Calculated properties

compound & space group & functional & formation energy [eV/atom] & experiment \\
\hline
Ra2IBrF2 & P4mm & r2SCAN & -3.2 & - \\
Lu3ScTe6 & C2/m & r2SCAN & -1.5 & - \\
KNaBeI$_{4}$ & Pnma, orthorhombic & r2SCAN+rVV10 & -1.2 & - \\
Ba$_{2}$ZnAs$_{2}$ & Ibam, orthorhombic & HSE06 & -1.1 & - \\
SrPtH$_{4}$ & P4/mmm, tetragonal & r2SCAN & -0.5 & - \\
CdZnTi2O6 & R3 & r2SCAN & -2.6 & - \\
ThTe$_{5}$ & P4/mcc, tetragonal & r2SCAN+rVV10 & -0.6 & - \\
PdGaO$_{2}$ & R-3m, rhombohedral & r2SCAN+rVV10 & -1.5 & - \\
MoAlB MAB phase & - & r2SCAN+rVV10 & -0.5 & formation enthalpy = -132 kJ/mol (layered orthorhombic MoAlB, ceramic, 298 K, thermal analysis and calorimetry with literature data for MoB and Al) \\
Y$_{2}$Tl$_{2}$N & P-3m1, trigonal & r2SCAN+rVV10 & -0.9 & - \\
BaGeSi & P3m1, trigonal & r2SCAN & -0.5 & - \\
Li2CeBr4Cl2 & C2/m & r2SCAN+rVV10 & -1.9 & - \\
Ca$_{5}$Pd$_{6}$Ge$_{6}$ & Im-3m, cubic & r2SCAN & -0.8 & - \\
cesium metagermanate (Cs$_{2}$GeO$_{3}$) & C2/m, monoclinic & r2SCAN+rVV10 & -1.9 & - \\
LiMgPd & Pnma, orthorhombic & PBE & -0.5 & - \\
KTe$_{3}$ & C2/m, monoclinic & r2SCAN+rVV10 & -0.4 & - \\